We ran PBEsol on the point defect Sb_S (site 1 of 3) in monoclinic gallium(III) sulfide (1/24 substitution) and found that its net spin magnetisation per cell is 0.996 μ_B and its largest local spin magnetic moment μ_spin is 0.247 μ_B. We ran r2SCAN on the point defect Ag_Cu in LaCu2O4 (space group I4_1/a, tetragonal) (1/8 substitution) and found that its net spin magnetisation per cell is 4 μ_B. We ran r2SCAN on orthorhombic lithium thioindate and found that its a-axis length is 6.934 Å, its lattice parameter b is 8.096 Å and its length of lattice vector c is 6.528 Å. As measured, it has a = 6.874, b = 8.033, c = 6.462 Å (orthorhombic wurtzite-type (beta-NaFeO2 type), Pna21 setting, X-ray diffraction, on the paper's own axes). We ran N12 on Mg substituting for Na (site 3 of 3) in Na3InCl6 (space group R3) (1 in 9) (remark: doubtful: it includes the strain energy of another functional's geometry) and found that its substitutional energy is 0.7 eV. We ran r2SCAN+D4 on a 2D slab of digallium pentatelluride (Ga2Te5) and found that its conduction band minimum below the vacuum level is 4.0 eV. When Si substituting for In in NaInSe2 (space group R-3m) (1 in 7) is calculated with PET-OMat-S (machine-learned potential), the substitutional energy is 1.3 eV. We ran r2SCAN+D3(BJ) on the neutral point defect V_Al (site 3 of 3) in MgLa2Zn3Al4 (space group P-4m2, tetragonal) (supercell size: 30 atoms, reference: pure elements) (remark: doubtful: it includes the strain energy of another functional's geometry) and found that its ΔE_f is 1.1 eV. We ran LDA on a (010)-oriented Cr4N surface (space group Fdd2, orthorhombic) (t_film = 4.6 Å) (remark: doubtful) and found that its near-Fermi-level density of states (DOS, window half-width ≈ 0.2 eV) is 0.766 states/eV per atom, its spin polarization around the Fermi energy is 5.99 % and its largest local spin magnetic moment μ_spin is 1.190 μ_B. When a (10-10)-oriented Mg6ZnIn2 surface (space group P-62m, hexagonal) (t_film = 21.0 Å) is calculated with r2SCAN+rVV10, the WF is 4.0 eV. When a (11-20)-oriented RuCo2Ni surface (space group R3m, rhombohedral) (t_film = 3.8 Å) is calculated with HSE06 (remark: doubtful: it includes the strain energy of another functional's geometry), the E_surf is 2.0 J m-2. When a (0001)-oriented ScFe6Ge4 surface (space group R-3m, rhombohedral) (t_film = 6.5 Å) is calculated with r2SCAN (remark: not the ground state), the magnetic moment per atom is 1.5 Bohr magnetons per atom. When a (10-10)-oriented MgAu4CuAl2 surface (space group R-3m, rhombohedral) (t_film = 3.9 Å) is calculated with r2SCAN, the near-Fermi-level density of states (DOS, window half-width ≈ 0.2 eV) is 0.327 states/eV per atom.